Calculated properties

We ran DFT (LDA) on a two-dimensional crystal of arsenic triselenide (space group C2/m, no. 12) (2 layers) and found that its E$_{vac}$ − E$_{VBM}$ is 5.38 eV.
When a neutral O vacancy (site 4 of 6) in Ba2SrTi3O9 (space group P4mm) (30-atom cell, from the pure elements) is calculated with DFT (PBEsol), the formation enthalpy is 5.19 eV.
When a sheet of LiOH (space group P4/nmm) (5 layers) is calculated with r2SCAN+D4, the electron affinity is 0.58 eV.
We ran DFT (PBEsol) on Na$_{5}$SrCaP$_{3}$(100) surface (space group I-4m2, no. 119) (7.4 Å film) (remark: doubtful: the cell's symmetry or starting geometry may have kept it from a lower structure) and found that its work function is 2.06 eV.
We ran DFT (PBEsol) on the (010) surface of Bi4S3Te3 (space group Cm) (4.2 Å film) and found that its mean nearest-neighbour (NN) spacing is 2.658 Å, its film thickness measured between the outermost atomic centers is 4.448 Å and its minimum distance between any two atoms is 2.503 Å.
We ran DFT (PBE) on ScAu$_{2}$(001) surface (space group I4/mmm, no. 139) (17.6 Å film) and found that its surface energy σ is 1.36 J m-2.
When TiVSi$_{4}$ (space group Amm2, no. 38) is calculated with DFT (PBEsol), the DOS within ~0.2 eV of E$_{F}$ is 0.533 states/eV per atom.
When Zn substituting for Al (site 4 of 4) in Al4Se3S (space group P3m1) (1 in 16) is calculated with r2SCAN+D3(BJ), the unit-cell parameter a is 3.716 Å, the unit-cell edge length c is 16.06 Å, the average distance from the dopant site to its 4 nearest neighbors is 2.456 Å and the atomic volume change ΔΩ/Ω$_{0}$ is -0.708 %.
When BaSrZr2O6 (space group Cmmm) is calculated with HSE06@PBE, the calculated energy band gap is 5.00 eV.
We ran DFT (r2SCAN) on TiNb$_{2}$MoN$_{4}$(11-20) surface (space group P-6m2, no. 187) (7.3 Å film) (remark: doubtful: it includes the strain energy of another functional's geometry) and found that its surface energy σ is 2.62 J m-2.
We ran RPBE on Ni$_{2}$SeS(11-20) surface (space group P-6m2, no. 187) (5.4 Å film) and found that its work function is 4.65 eV.
We ran DFT (PBEsol) on TiAu$_{4}$(110) surface (space group I4/m, no. 87) (9.1 Å film) and found that its surface energy σ is 1.48 J m-2.
When ZnSnPAs(11-20) surface (space group R3m, no. 160) (6.2 Å film) is calculated with DFT (PBEsol), the work function is 5.18 eV.
We ran DFT (r2SCAN) on stannite-type Cu$_{2}$HgSiTe$_{4}$ and found that its unit-cell parameter a is 6.156 Å and its unit-cell edge length c is 11.83 Å. In experiments on Cu2HgSiTe4 (I-42m), a = 6.092, c = 11.831 Å (stannite, 300 K).
We ran DFT (PBEsol) on PtCuAl$_{4}$ (space group I422, no. 97) and found that its DOS within ~0.4 eV of E$_{F}$ is 0.379 states/eV per atom.
When a sheet of GeBi2Te4 (space group R-3m) (2 layers) is calculated with PW91, the E$_{vac}$ − E$_{VBM}$ is 4.90 eV.
When Y$_{2}$AsPO$_{8}$ (space group I-4m2, no. 119) is calculated with DFT (LDA), the average volume per atom is 12.1 Å³ per atom.
We ran PET-OMat-S+D3(BJ) (machine-learned potential) on a neutral Zn vacancy in Mg3ZnS4 (space group Pm-3m) (32-atom cell, from the pure elements) and found that its formation enthalpy is 2.62 eV.
When a sheet of ZrSnSe4 (space group P2/m) (2 layers) is calculated with DFT (LDA), the DOS within ~0.2 eV of E$_{F}$ is 0.241 states/eV per atom.
When NbW (space group Cmmm, no. 65) is calculated with MACE-MPA-0 (machine-learned potential), the formation energy per atom is -0.05 eV atom⁻¹.
When cesium magnesium chloride (space group P6$_{3}$/mmc, no. 194) is calculated with PW91, the calculated widest DOS gap near the Fermi level E$_{F}$ is 5.331 eV and the calculated HOMO-LUMO energy gap ΔE$_{HL}$ is 5.331 eV. Experimentally, it has a band gap of 8.5 eV.
When the (11-20) surface of Li4SSe (space group R-3m) (8.3 Å film) is calculated with hybrid DFT (HSE06), the calculated energy band gap is 4.18 eV.
When substitutional gold on the platinum site in L11 PtPd (1 in 16) is calculated with PET-OMAD-S (machine-learned potential), the substitution energy E$_{sub}$ is 0.22 eV.
When a thin film exposing the (10-10) face of zirconium nitride (about 11 Å thick, with As for the outermost N) is calculated with DFT (PBEsol), the mean nearest-neighbour (NN) spacing is 2.338 Å, the thickness t measured between outermost atomic centres is 11.68 Å and the first-neighbor distance from a substitutional site to the film's host atoms is 2.760 Å.